With HSE06, we obtain for orthorhombic CePo3Yb in Cmcm a calculated band gap of 0.00 eV.
With HSE06, we obtain for tetragonal Cs3F7Mn in P4/mbm a calculated band gap of 4.03 eV.
With HSE06, we obtain for monoclinic AgFeO8Se2 in C2/m a calculated band gap of 2.47 eV.
Calculations on monoclinic Mg2MnS6Sc2 in C2/m with HSE06 yield a calculated band gap of 2.30 eV.
Calculations on Pr2SbO5F in P21/c with HSE06 (remark: 4f levels left out) yield a calculated band gap of 5.59 eV.
Calculations on triclinic F19Li3Zr4 in P-1 with HSE06 yield a calculated band gap of 8.10 eV.
With r2SCAN, we obtain for hexagonal ErGeLi in P-62m (remark: 4f levels left out) a calculated band gap of 0.00 eV.
With HSE06, we obtain for monoclinic CsCm2F8 in C2/m a calculated band gap of 0.00 eV.
With HSE06, we obtain for scheelite-type rubidium pertechnetate a calculated band gap of 4.93 eV.
Calculations on triclinic Br5Cu2Pt in P1 with HSE06 yield a calculated band gap of 0.85 eV.
With HSE06, we obtain for trigonal AgCsF6Pt in P312 a calculated band gap of 4.37 eV.
Calculations on monoclinic CoMnNiS3 in P21/m with HSE06 yield a calculated band gap of 0.18 eV.
With HSE06, we obtain for rhombohedral silicon monotelluride in R-3m a calculated band gap of 0.00 eV. Experimentally, SiTe (amorphous) has an optical gap of 1.24 eV (mobility edge to mobility edge transition, pump-probe reflectivity).
With r2SCAN+U+rVV10, we obtain for trigonal Cl6CrCsV in P312 a calculated band gap of 1.06 eV.
With r2SCAN, we obtain for hexagonal F12Hg3K5 in P-62m a calculated band gap of 0.00 eV.
With r2SCAN, we obtain for Y3CrGa3Ge2 in P-62m a calculated band gap of 0.00 eV.
With HSE06, we obtain for Ba2Cu2Cd2S5 in C2/m a calculated band gap of 2.19 eV. Experiment gives it a band gap of 2.21 eV (UV-vis diffuse reflectance).
Calculations on monoclinic zinc manganite in Cm with HSE06 yield a calculated band gap of 2.00 eV. Experiment gives ZnMn2O4 (spinel, I41/amd) a band gap of 1.7 eV (p-type).
Calculations on Ba6Se5S in C2/m with HSE06 yield a calculated band gap of 2.84 eV.
With r2SCAN, we obtain for monoclinic Ce2PPt4Si2 in Cm a calculated band gap of 0.00 eV.
Calculations on orthorhombic CsCmNb2O7 in Pmc21 with HSE06 yield a calculated band gap of 3.67 eV.
With r2SCAN, we obtain for Mg7Zr2 in P-31m a calculated band gap of 0.00 eV.
Calculations on monoclinic C4H3N2O3PZn in P21/c with HSE06 yield a calculated band gap of 4.18 eV.
Calculations on monoclinic Ba3MgO9W2 in C2 with HSE06 yield a calculated band gap of 0.81 eV.
With HSE06, we obtain for tetragonal Fe2HfSi2 in I4/mmm a calculated band gap of 0.00 eV.
Calculations on hexagonal CuScSi in P63/mmc with HSE06 yield a calculated band gap of 0.00 eV.
With HSE06, we obtain for hexagonal AuLaPdSn in P-6m2 a calculated band gap of 0.00 eV.
With r2SCAN, we obtain for tetragonal Au6SbZn in P4/mmm a calculated band gap of 0.00 eV.
With GW (G0W0@r2SCAN), we obtain for hexagonal B2Be2FKO6Sr in P63/m a calculated band gap of 8.26 eV.
With HSE06, we obtain for monoclinic C16H8Ag2F6N2O4 in C2/c a calculated band gap of 2.40 eV.
With r2SCAN, we obtain for tetragonal Ga6ScTi in P4/mmm a calculated band gap of 0.00 eV.
Calculations on triclinic C10H22MnN4O16P4 in P-1 with r2SCAN+U+rVV10 yield a calculated band gap of 3.57 eV.